compound & space group & case & functional & result & experiment \\
\hline
TlCl2 & I41/a & - & r2SCAN+rVV10 & total magnetic moment per atom 0.00 Bohr magnetons per atom & - \\
potassium hexabromostannate (K2SnBr6) & R3 & - & r2SCAN+rVV10 & theoretical density 3.33 g/cm³; cohesive energy Ec 2.84 eV per atom & K2SnBr6 (phase not stated): density = 3.783 g/cm³ \\
NbCoB2 & Pnma & - & GGA-PBE & bulk modulus K 283 GPa & - \\
Ba3P14 & C2 & - & an optimally tuned hybrid with spin-orbit coupling & calculated E_gap 2.35 eV & - \\
LuScNi2P2 & P-3m1 & - & r²SCAN & shear modulus 69 GPa; elastic modulus 178 GPa & - \\
ZnNiMn3O8 & P1 & - & GGA-PBE & maximum local magnetic moment 2.37 Bohr magnetons; spontaneous magnetization 0.62 T; lowest energy among non-FM spin configurations, referenced to FM -89 meV per magnetic atom & - \\
zinc-blende magnesium sulfide & - & - & HSE & mean atomic volume 22.7 Å³ per atom & MgS (Fm-3m): volume = 17.61 Å³/atom (diffraction) \\
Na3Li5F8 & F222 & - & r²SCAN & theoretical density 2.75 g/cm³; decomposition energy (negative if stable) 47 meV per atom; cohesive energy Ec 4.18 eV per atom & - \\
HfWBe4C4 & P63/mmc & - & r²SCAN & calculated E_gap 0.00 eV & - \\
YSnGe & Cmcm & - & r²SCAN & E_f -0.68 eV per atom & - \\
Sc3AlN & Pm-3m & - & r²SCAN & mean atomic volume 17.1 Å³ per atom & - \\
Zr5BeIn3 & P63/mcm & - & r²SCAN & mean atomic volume 21.1 Å³ per atom & - \\
KSrVS4 & P21 & - & GGA-PBE & theoretical density 2.60 g/cm³; decomposition energy (negative if stable) -42 meV per atom; cohesive energy Ec 4.25 eV per atom & - \\
Rb3Li3Sb2 & R-3m & - & HSE & calculated minimum direct band gap 1.84 eV & - \\
TlBi & P4/mmm & - & r²SCAN & theoretical density 10.79 g/cm³; cohesive energy Ec 2.16 eV per atom; density of states at the Fermi level 0.519 per eV per atom & - \\
Tl4GdTe3 & I4/mcm & - & r2SCAN+rVV10 & theoretical density 9.04 g/cm³; decomposition energy (negative if stable) 117 meV per atom; cohesive energy Ec 3.28 eV per atom; density of states at the Fermi level 0.51 per eV per atom & - \\
Eu3AsBr3 & Pm-3m & - & r2SCAN+rVV10 & E_f -2.04 eV per atom & - \\
Li5Ba3Ga & P-62m & - & r2SCAN+rVV10 & calculated E_gap 0.00 eV & - \\
SrSbAs & P21/m & - & r2SCAN+rVV10 & mean atomic volume 28.6 Å³ per atom & - \\
KPrSiS4 & P21 & - & HSEsol & E_f -1.60 eV per atom & - \\
GdLuGa2Al4 & P4/mmm & - & r²SCAN & theoretical density 6.49 g/cm³; decomposition energy (negative if stable) 54 meV per atom; cohesive energy Ec 4.00 eV per atom; density of states at the Fermi level 0.30 per eV per atom & - \\
LiLuOF2 & P21/m & - & r²SCAN & theoretical density 6.75 g/cm³; decomposition energy (negative if stable) 55 meV per atom; cohesive energy Ec 5.80 eV per atom & - \\
RbTc2O3F3 & Fdd2 & bands: r2scan, kelvin: 600 & r2SCAN+DMFT on the frontier bands at 600 K, paramagnetic & paramagnetic gap from DMFT on the frontier bands 2.3 eV; screened local moment along a single axis in paramagnetic frontier-band DMFT 2.9 Bohr magnetons & - \\
CuAl2Cl7 & Cc & - & HSE & calculated E_gap 4.85 eV & - \\
calcium metavanadate (CaV2O6) & C2/c & - & r2SCAN+rVV10 & E_f -2.81 eV per atom & CaV2O6 (C2/m): formation enthalpy = -2335.5 kJ/mol (298 K) \\
Bi4GeTe7 & P-3m1 & - & r2SCAN+rVV10 & theoretical density 7.44 g/cm³; decomposition energy (negative if stable) 3 meV per atom; cohesive energy Ec 2.87 eV per atom & density = 7.61 g/cm³ (hexagonal) \\
Cu8B24S13 & P1 & - & r²SCAN & r2SCAN electronic dielectric constant 7.11 & - \\
Cu3Mn2O6 & P-1 & - & r2SCAN+rVV10 & total magnetic moment per atom 0.45 Bohr magnetons per atom & - \\
Ti2CrB6 & P6/mmm & - & r²SCAN & E_f -0.85 eV per atom & - \\
LaPtAu & Ima2 & - & r2SCAN+rVV10 & E_f -0.95 eV per atom & - \\
CsK2As7 & R3 & - & r²SCAN & theoretical density 3.33 g/cm³; decomposition energy (negative if stable) 32 meV per atom; cohesive energy Ec 2.68 eV per atom & - \\
PSBr3 & Pa-3 & - & r2SCAN+D4 & theoretical density 3.23 g/cm³; decomposition energy (negative if stable) -40 meV per atom & density = 2.85 g/cm³ (290 K) \\